Simulation summary

Formula, Symmetry, Functional, Remark, Cell volume per atom [A^3/atom], experiment
S8Sn3Zr, C2/m, r²SCAN+D3(BJ), -, 23.0, -
AuCuGe2, P-3m1, GGA-PBE, -, 18.0, -
hcp Cd, P63/mmc, GGA-PBEsol, -, 21.2, volume = 21.59 Å³/atom (diffraction)
GeSi4, Cm, GGA-PBE, -, 21.1, -
Al2CoNi2, Imm2, EAM (force field), doubtful: it relaxed to a cell whose proportions differ from the given one's by over 8%, 11.9, -
CoNiPd2, Pmm2, MACE-MPA-0 (machine-learned potential), -, 13.4, -
IKPtS6, P312, GGA-PBEsol, -, 27.0, -
CrMo3, Fm-3m, MACE-MPA-0 (machine-learned potential), -, 14.7, -
MoSeTe, Pm, LDA, -, 22.6, -
TiW2, P-3m1, PET-MAD-S 1.6 (machine-learned potential), -, 16.0, -
arsenopyrite AsFeS, -, MACE-MPA-0 (machine-learned potential), -, 14.4, volume = 14.62 Å³/atom (diffraction)
wurtzite AlSb, P63mc, GGA-PBEsol, -, 29.3, AlSb (F-43m): volume = 28.86 Å³/atom (diffraction)